Calculated properties

crystal & symmetry & system & experimental value & method & remark & result \\
\hline
ZrAs$_2$O$_6$F$_2$ & P-3m1 & - & - & HSE06+D3 & without LO-TO splitting & highest-frequency Γ mode without LO–TO splitting 1047 cm-1 \\
Hf$_2$GaP & Cmcm & - & - & HSE06 & - & electronic density of states near the Fermi level (within about 0.2 eV) 0.309 states/eV per atom \\
ordered CdS$_{0.5}$Se$_{0.5}$ & I4$_1$/amd & +0.75% (001) biaxial strain & - & PBEsol & - & mean atomic volume 21 Å³ per atom \\
LaPt$_2$Zn$_3$ & P6/mmm & - & - & LDA & - & electronic density of states near the Fermi level (within about 0.2 eV) 0.443 states/eV per atom \\
Ca$_2$LaTaO$_6$ & R-3 & under 10 GPa pressure & Ca(La0.5Ta0.5)O3 (alloy, perovskite, P21/c) at ambient pressure: static permittivity 23 (ceramic, microwave frequency) & PBEsol & - & static dielectric constant 33 \\
Mn$_2$PtGe & P4/mmm & - & - & optB86b-vdW+SOC & - & net magnetic moment μ 1.5 Bohr magnetons per atom \\
Sc$_3$Rb$_2$CuO$_6$ & C2/m & - & - & SevenNet-l3i5 (machine-learned potential) & - & G$_{Hill}$ 30.58 GPa; Hill-averaged Young's modulus 80.96 GPa; highest zone-center phonon frequency of the computed cell 555.3 cm-1; ν$_{VRH}$ 0.324; polycrystalline longitudinal elastic wave velocity v$_l$ 5.190 km s⁻¹; v$_t$ (polycrystal) 2.649 km s⁻¹ \\
GaAl$_2$As$_3$ & C222$_1$ & at the lattice parameters of GaAl$_2$P$_3$ & - & HSE06 & - & calculated smallest direct gap 1.877 eV \\
ZrTiSe4 & P2/m & - & volume 23.13 Å³/atom (diffraction) & HSE06+D3(BJ) & - & mean atomic volume 22 Å³ per atom \\
CoNi$_2$Ga & P4/mmm & - & - & r2SCAN & - & electronic density of states near the Fermi level (within about 0.4 eV) 0.614 states/eV per atom; spin polarisation of the electronic states near the Fermi level -54.39 %; maximum site-projected spin moment 1.787 μ_B \\
ordered Mg$_{0.5}$Cd$_{0.5}$Se & R3m & - & - & optB88-vdW & doubtful: it includes the strain energy of another functional's geometry & E$_{form}$ -1.0 eV per atom \\
Hf3Te & Pm-3n & - & - & PBEsol & - & electronic density of states near the Fermi level (within about 0.2 eV) 1.104 states/eV per atom \\
Mg$_3$PbSe$_4$ & I-42m & - & - & rMS-RPBEl & - & E$_{form}$ -1.0 eV per atom \\
Ga$_4$AlP$_2$Bi$_3$ & R3m & - & - & SevenNet-0 (machine-learned potential) & without LO-TO splitting & highest-frequency Γ mode without LO–TO splitting 333 cm-1 \\
B2 MnPd & Pm-3m & -1.2% biaxial strain in the (001) plane & unstrained MnPd (CuAuI type, P4/mmm): ordered moment 4.4 μB (for Mn, 298 K, neutron diffraction) & TM & not the ground state & electronic density of states near the Fermi level (within about 0.2 eV) 0.514 states/eV per atom; spin polarisation of the electronic states near the Fermi level -47.98 %; maximum site-projected spin moment 3.959 μ_B; avg. in-plane stress (+ = tension) 0.596 GPa \\
PtNi$_4$ & I4/m & - & - & SevenNet-0 (machine-learned potential) & - & mean atomic volume 12 Å³ per atom \\
W2TaVC4 & R-3m & - & - & SG4 & - & E$_{form}$ -0.2 eV per atom \\
LiFe2SiP & I4mm & - & - & r2SCAN & - & mean atomic volume 13 Å³ per atom \\
LiSc$_2$BiO$_6$ & R3 & - & - & r2SCAN+D3(BJ) & - & average high-frequency dielectric constant 4.538; orientationally averaged refractive index in the long-wavelength limit 2.130; Δn (n$_e$ − n$_o$) -0.069 \\
Be$_3$ZnS$_3$Se & R3m & - & - & BEEF-vdW & - & E$_{form}$ -0.9 eV per atom \\
Hg3As2BrCl & P1 & - & - & r2SCAN+D3(BJ)-ATM+SOC & - & hole conductivity effective mass (directional harmonic mean) 0.314 m_e; Hg$_3$As$_2$Cl$_2$–Hg$_3$As$_2$Br$_2$ mixing energy (P-1 endmembers as reference) 1.517 meV/atom \\
Pt$_2$PdAu$_3$ & P-3m1 & - & - & EAM (force field) & - & G$_{Hill}$ 36.23 GPa; Hill-averaged Young's modulus 102.2 GPa; elastic stiffness coefficient c$_{11}$ 269.7 GPa; elastic stiffness coefficient c$_{12}$ 176.4 GPa; elastic stiffness coefficient c$_{13}$ 150.4 GPa; elastic stiffness coefficient c$_{33}$ 223.7 GPa \\
CaSn$_2$Te$_3$ & P-3m1 & - & - & r2SCAN & - & E$_{form}$ -0.8 eV per atom \\
BaSr & P63/mmc & - & - & r2SCAN & doubtful & phonon-limited in-plane resistivity ρ$_{ab}$ at 300 K 67.87 uOhm cm; c-axis resistivity due to electron-phonon scattering at 300 K 67.46 uOhm cm; electron mean free path at 300 K 6.858 nm \\